Calculated properties

Formula	Symmetry	Case	measured	Functional	Remark	Cell volume per atom [Å³/atom]
NiAg	R-3m	-	-	DFT-PBEsol	-	13.6
NaGe	I41/acd	-	-	DFT-PBE	-	33.2
WO2Te	P4/mmm	-	-	PET-OMat-S (machine-learned potential)	-	21.0
TiMo2TaS8 (titanium molybdenum tantalum sulfide)	Pmm2	-	-	GFN1-xTB (tight binding)	doubtful: it relaxed to a cell whose proportions differ from the given one's by over 8%	17.2
chalcopyrite silver indium selenide	I-42d	-	volume 27.00 Å³/atom (diffraction)	PET-OMat-S (machine-learned potential)	-	29.0
SiO2	P6322	at 2 GPa	SiO2 (P3221) at ambient pressure: volume 12.57 Å³/atom (diffraction)	Tersoff (force field)	-	16.1
defect chalcopyrite cadmium thioaluminate	-	(110)-plane biaxial strain: -1%	unstrained CdAl2S4 (I-4): volume 22.82 Å³/atom (diffraction)	DFT-PBEsol	-	21.8
Pb2SeTe	P3m1	-	-	DFT-PBEsol	-	38.6
Hf2TaNbN4	P2/m	at 8 GPa	-	PET-OMAD-S (machine-learned potential)	-	10.6
GeSnSe2	Pma2	-	-	rev-vdW-DF2	-	26.0
NbWO4 (niobium tungsten oxide)	Cmmm	(001)-plane biaxial strain: +1.2%	-	PET-MAD-S 1.6 (machine-learned potential)	-	11.5
FeB-type hafnium monosilicide	-	-1% uniaxial deformation along [100]	unstrained HfSi (Pnma): volume 16.97 Å³/atom (diffraction)	DFT-PBE	-	17.1
cubic cesium lead fluoride	-	+1% uniaxial deformation along [111]	unstrained CsPbF3 (Pm-3m): volume 21.77 Å³/atom (diffraction)	PBE+D3(BJ)	-	23.5
germanium carbide (GeC)	P63/mmc	under 1.5 GPa pressure	-	r2SCAN+D3(BJ)	-	15.4
intermetallic CoCu2	Fm-3m	-	-	DFT-PBE	-	14.0
cubic double perovskite Cs2NaBiI6	-	(111)-plane biaxial strain: -0.75%	-	DFT-r2SCAN	-	46.8